DFT results

With r2SCAN, we obtain for a F-on-O substitution in Zr6NO in P-31c, No. 163 (1 in 4) a length of lattice vector a of 5.672 Å, a unit cell dimension c of 10.47 Å, an average nearest-neighbor distance at the 6-coordinate dopant site of 2.366 Å and a lattice volume change on a per-atom basis of 0.509 %.
With HSE06, we obtain for a W-on-Mg substitution in lithium niobate-type MgTiO3 (1 in 8) a length of lattice vector a of 5.084 Å, a unit cell dimension c of 13.71 Å, an average nearest-neighbor distance at the 6-coordinate dopant site of 2.093 Å and a lattice volume change on a per-atom basis of 1.008 %.
With r2SCAN, we obtain for SrPd12 in Immm, No. 71 a length of lattice vector a of 5.222 Å, a unit cell dimension b of 9.107 Å and a unit cell dimension c of 9.107 Å.
Calculations on Ti substituting for Y (site 2 of 2) in Y2ZnO4 in C2/m (1 in 8) with HSE06 yield a length of lattice vector a of 13.25 Å, a unit cell dimension b of 3.549 Å, a unit cell dimension c of 9.610 Å, an average nearest-neighbor distance at the 7-coordinate dopant site of 2.279 Å and a lattice volume change on a per-atom basis of -2.665 %.
With r2SCAN, we obtain for Sb substituting for As (site 1 of 3) in Al7P4As3 in Cm (1 in 6) a length of lattice vector a of 17.24 Å, a unit cell dimension b of 3.960 Å, a unit cell dimension c of 9.689 Å, an average nearest-neighbor distance at the 4-coordinate dopant site of 2.592 Å and a lattice volume change on a per-atom basis of 1.841 %.
With r2SCAN, we obtain for Ir3Rh5 in Pmm2, No. 25 a length of lattice vector a of 2.698 Å, a unit cell dimension b of 5.400 Å and a unit cell dimension c of 7.633 Å.
With r2SCAN, we obtain for TiZnGa in P6_3/mmc, No. 194 a length of lattice vector a of 4.205 Å, a unit cell dimension c of 5.906 Å, a density of 6.719 g/cm3, a ⟨dNN⟩ of 2.566 Å and a shortest interatomic contact of 2.428 Å.
With HSE06, we obtain for LaSeCl in Pnma, No. 62 a length of lattice vector a of 7.627 Å, a unit cell dimension b of 4.352 Å, a unit cell dimension c of 9.119 Å, a density of 5.559 g/cm3, a ⟨dNN⟩ of 2.981 Å and a shortest interatomic contact of 2.930 Å. In the lab, LaSeCl (Pnma) shows a = 7.606, b = 4.335, c = 9.101 Å (on the paper's own axes).
With r2SCAN, we obtain for MgZnO2 in P3m1, No. 156 a length of lattice vector a of 3.263 Å and a unit cell dimension c of 5.127 Å.
With PBEsol, we obtain for a Ga-on-Au substitution (6-fold site) in Au3Sb2 in P2_1/c, No. 14 (1 in 18) a length of lattice vector a of 4.345 Å, a unit cell dimension b of 8.043 Å, a unit cell dimension c of 6.933 Å, an average nearest-neighbor distance at the 6-coordinate dopant site of 2.640 Å and a lattice volume change on a per-atom basis of -0.218 %.
Calculations on rock-salt AgBr with r2SCAN yield a length of lattice vector a of 5.783 Å, a density of 6.448 g/cm3, a ⟨dNN⟩ of 2.892 Å and a shortest interatomic contact of 2.892 Å. Experiment gives it a = 5.77 Å (sodium chloride structure, 298 K) and a density of 6.473 g/cm³ (bromyrite, 298 K).
Calculations on SnAt2 in P6_3mc, No. 186 with r²SCAN+rVV10 yield a length of lattice vector a of 4.532 Å, a unit cell dimension c of 14.45 Å, a density of 6.959 g/cm3, a ⟨dNN⟩ of 3.263 Å and a mean interlayer d-spacing of 7.226 Å.
With r2SCAN, we obtain for a vanadium-on-Ga substitution in hexagonal Mn3Ga (1 in 6) (remark: not the ground state; doubtful) a length of lattice vector a of 5.509 Å, a unit cell dimension c of 4.452 Å, an average nearest-neighbor distance at the 12-coordinate dopant site of 2.730 Å and a lattice volume change on a per-atom basis of 1.467 %.
With r2SCAN, we obtain for a Pb-on-Zr substitution (site 3 of 3) in ZrNbCN in P3m1, No. 156 (1 in 12) a length of lattice vector a of 3.138 Å, a unit cell dimension c of 16.74 Å, an average nearest-neighbor distance at the 6-coordinate dopant site of 2.467 Å and a lattice volume change on a per-atom basis of 1.076 %.
Calculations on a Fe-on-Cr substitution in HfCrAs in P31m, No. 157 (1 in 9) with PBEsol yield a length of lattice vector a of 6.709 Å, a unit cell dimension c of 3.464 Å, an average nearest-neighbor distance at the 12-coordinate dopant site of 2.771 Å and a lattice volume change on a per-atom basis of -0.218 %.
Calculations on HfTiInN in P-3m1 with r2SCAN yield a length of lattice vector a of 3.163 Å and a unit cell dimension c of 14.39 Å.
With r2SCAN, we obtain for a Te-on-As substitution in Al2PAs in P-4m2, No. 115 (25% Te) a length of lattice vector a of 3.968 Å, a unit cell dimension c of 11.29 Å, an average nearest-neighbor distance at the 4-coordinate dopant site of 2.702 Å and a lattice volume change on a per-atom basis of 2.680 %.
Calculations on a Br-on-S substitution in PdBiS in P2_13, No. 198 (1 in 8) with r2SCAN yield a length of lattice vector a of 6.392 Å, an average nearest-neighbor distance at the 4-coordinate dopant site of 2.759 Å and a lattice volume change on a per-atom basis of 2.135 %.
With r2SCAN, we obtain for Ni substituting for Fe in CoFe in P-6m2 (1 in 18) a length of lattice vector a of 2.470 Å, a unit cell dimension c of 4.281 Å, an average nearest-neighbor distance at the 12-coordinate dopant site of 2.502 Å and a lattice volume change on a per-atom basis of -0.514 %.
Calculations on a Ti-on-Mn substitution in MnNiF6 in R-3, No. 148 (1 in 4) with r2SCAN yield a length of lattice vector a of 4.945 Å, a unit cell dimension c of 13.22 Å, an average nearest-neighbor distance at the 6-coordinate dopant site of 1.867 Å and a lattice volume change on a per-atom basis of 2.233 %.
Calculations on Si substituting for Ge (site 3 of 3) in Ca5Ge3O11 in P-1 (1 in 6) with HSE06 yield a length of lattice vector a of 6.973 Å, a unit cell dimension b of 6.981 Å, a unit cell dimension c of 11.01 Å, an average nearest-neighbor distance at the 4-coordinate dopant site of 1.644 Å and a lattice volume change on a per-atom basis of -0.864 %.
With r2SCAN, we obtain for a Re-on-Li substitution (3-fold site) in anticotunnite Li2O (3.12% Re) a length of lattice vector a of 5.080 Å, a unit cell dimension b of 3.152 Å, a unit cell dimension c of 5.849 Å, an average nearest-neighbor distance at the 3-coordinate dopant site of 2.302 Å and a lattice volume change on a per-atom basis of 3.130 %.
With r2SCAN, we obtain for SrFe2OS2 in Pmmn, No. 59 (remark: not the ground state) a length of lattice vector a of 3.804 Å, a unit cell dimension b of 9.305 Å and a unit cell dimension c of 6.414 Å. In experiments on it, a = 3.869 Å (10 K, neutron powder diffraction, on the paper's own axes).
With r²SCAN+D3(BJ), we obtain for Nb substituting for Ta in TaWS2Te2 in P-6m2 (11.1% Nb) (remark: doubtful: the cells may differ in a second way, such as a distortion that only some of them made, so their differences needn't come from the stated change) a length of lattice vector a of 3.411 Å, a unit cell dimension c of 13.21 Å, an average nearest-neighbor distance at the 6-coordinate dopant site of 2.513 Å and a lattice volume change on a per-atom basis of 0.188 %.